Calculated properties

Ta3Ti5 (R32) by PBEsol+DMFT → computed band gap 0.00 eV
FeRhO₄ (I4₁md, no. 109) by r²SCAN (remark: doubtful) → atomic volume 9.6 A^3/atom
BeCd4Se3Te2 (Imm2), on the lattice of BeZn4Se3Te2 by r²SCAN → average electron effective mass 0.17 m_0
TeSe₃O₈ (Pm, no. 6), +2% uniaxial strain along [010], other dimensions held by r2SCAN+D3(BJ) → median ħω of optical transitions 7.032 eV, strain energy Es 1.985 meV/atom, σ (uniaxial, tension positive) 2.593 GPa
MgK₂SnS₄ (P-42m, no. 111) by HSE06 → computed smallest valence-to-conduction band gap at the same k-point 2.643 eV, hole effective mass (harmonic mean over directions) 1.721 m_0
CS₂ (Pnma, no. 62), at 0.5 GPa by r2SCAN+D3(BJ) (remark: without LO-TO splitting) → highest Γ-point phonon frequency 1568 cm⁻¹ [measured: CS2 (Cmce) at ambient pressure: highest zone-centre phonon 1530 cm⁻¹ (ATR infrared)]
C₄H₇I₂NS₂ (Cc, no. 9), at 10 GPa by MACE-MPA-0+D3(BJ) (machine-learned potential) → lowest zone-centre optic mode frequency (negative when imaginary) 50.57 cm⁻¹
Nb₃MoC₄ (I4/mmm, no. 139), on the lattice of Zr3MoC4 by PBEsol → C33 440.5 GPa, C44 141.1 GPa, Poisson's ratio (Hill) 0.203, longitudinal wave velocity of the polycrystalline aggregate 7.492 km s⁻¹, isotropic aggregate VS 4.572 km s⁻¹, Debye temperature (elastic) 657.5 K
MnGe (Pm-3m, no. 221), on the lattice of MnSi by r2SCAN-L → computed band gap 0.00 eV [measured: unstrained MnGe (P213): band gap 0 eV (a metal, no gap)]
ZrVS₂Se₂ (P-3m1, no. 164), +2% biaxial strain in the (0001) plane, other dimensions held by rev-vdW-DF2 (remark: doubtful: the average over energy may be far from the value at the Fermi level itself, and can even change the other way) → N(E) within ~0.2 eV of EF 0.358 states/eV per atom
Ag₃P₁₁ (Cm, no. 8), -1.5% biaxial strain in the (001) plane by PBEsol → hole effective mass (harmonic mean over directions) 0.308 m_0, strain energy Es 3.605 meV/atom, mean biaxial stress (tension positive) -1.941 GPa
L12 Pt₃Ag by HSE06 → average electron speed at the Fermi level 6.728 10⁵ m/s